Calculated properties

SrTlSCl (R3m) was studied in DFT-HSE06, where its theoretical energy gap equals 3.6 eV.
Ta6CN5 (R32) was studied in DFT-r2SCAN, where its theoretical energy gap equals 0.0 eV.
Within DFT-r2SCAN, AgCuHgSnTe4 (I-4) (at 6 GPa) (remark: doubtful: the gap is so narrow that the bands may be crossed or inverted) is found to have a theoretical energy gap of 0.0 eV.
Within DD-RSH-CAM, InAl3P2As2 (P-4m2) (+2% uniaxial strain along [110], other dimensions held) is found to have a theoretical energy gap of 2.0 eV.
Within HSE03, Cr4Pd (Fmmm) is found to have a theoretical energy gap of 0.0 eV.
Within DFT-HSE06, MgHgZn3Se5 (R3m) is found to have a theoretical energy gap of 1.3 eV.
LiZrIrSn (F-43m) was studied in DFT (LDA), where its theoretical energy gap equals 1.5 eV.
PtTe (P63/mmc) was studied in HISS, where its theoretical energy gap equals 0.0 eV. Experimentally, PtTe (R-3m) has a band gap of 0 eV (a metal, no gap).
La2PdZnO6 (R-3) was studied in LDA (VWN), where its theoretical energy gap equals 1.5 eV.
Within HISS, LiIn2BiI6 (R3) is found to have a theoretical energy gap of 2.4 eV.
Within DFT-HSE06, Cd6ZnS7 (R3m) is found to have a theoretical energy gap of 2.2 eV.
Within DFT-PBEsol, Ga4Al3N7 (R3m) is found to have a theoretical energy gap of 1.6 eV.
Mg5Y3 (I4/mmm) was studied in DFT-PBEsol, where its theoretical energy gap equals 0.0 eV.
Within DFT-r2SCAN, Ba6SiGeO2 (Imm2) (at 2 GPa) is found to have a theoretical energy gap of 0.2 eV.
Sn2AlNbO6 (Pmm2) was studied in M05-2X, where its theoretical energy gap equals 4.8 eV.
Within B1WC, PdGeS4 (P2/m) is found to have a theoretical energy gap of 1.1 eV.
MgCdSi2Sb4 (I-4) was studied in HISS+SOC, where its theoretical energy gap equals 1.3 eV.
Within r2SCAN+D4, Rb2Ca2SbBi (P4mm) (+3% uniaxial strain along [100]) is found to have a theoretical energy gap of 1.7 eV.
Ti2NbSi2 (P4/mbm) (-3% uniaxial strain along [110]) was studied in OFR2, where its theoretical energy gap equals 0.0 eV.
Within HISS, Al2In2N2PAs (Pmm2) is found to have a theoretical energy gap of 0.0 eV.
Within DFT-r2SCAN, KAs4O6I (P6/mmm) is found to have a theoretical energy gap of 3.0 eV.
Cd2Al2O5 (Ima2) (on the lattice of Ca2Al2O5) was studied in DFT-HSE06, where its theoretical energy gap equals 2.4 eV.
Within HISS, CaAgAuIn (F-43m) is found to have a theoretical energy gap of 0.0 eV.
RbCrF6 (R-3) (-3.6% biaxial strain in the (0001) plane, other dimensions held) was studied in DFT-HSE06, where its theoretical energy gap equals 2.9 eV.
h-TiAl2 (-3% biaxial strain in the (100) plane, other dimensions held) was studied in r2SCAN+D3(BJ)-ATM, where its theoretical energy gap equals 0.0 eV.
BaPdCuSi (R3m) was studied in vdW-DF, where its theoretical energy gap equals 0.0 eV.
Within DFT-HSE06, NaAcPH (P4/nmm) is found to have a theoretical energy gap of 1.8 eV.
BaO (barium oxide) (P63mc) was studied in r2SCAN+rVV10, where its theoretical energy gap equals 2.6 eV. In the lab, BaO (rocksalt, Fm-3m) shows a band gap of 4.0 eV.
Within RS-DDH, AsOCl (arsenic oxychloride) (P4/nmm) (on the lattice of SbOCl) is found to have a theoretical energy gap of 2.3 eV.
Within DFT-HSE06, Tl2ZrF6 (P-3m1) (+3% biaxial strain in the (0001) plane) is found to have a theoretical energy gap of 6.1 eV.
NbRuNiCu (Pmmm) was studied in vdW-DF2, where its theoretical energy gap equals 0.0 eV.
Within DFT-HSE06, Fr2MoAgI6 (Fm-3m) is found to have a theoretical energy gap of 1.6 eV.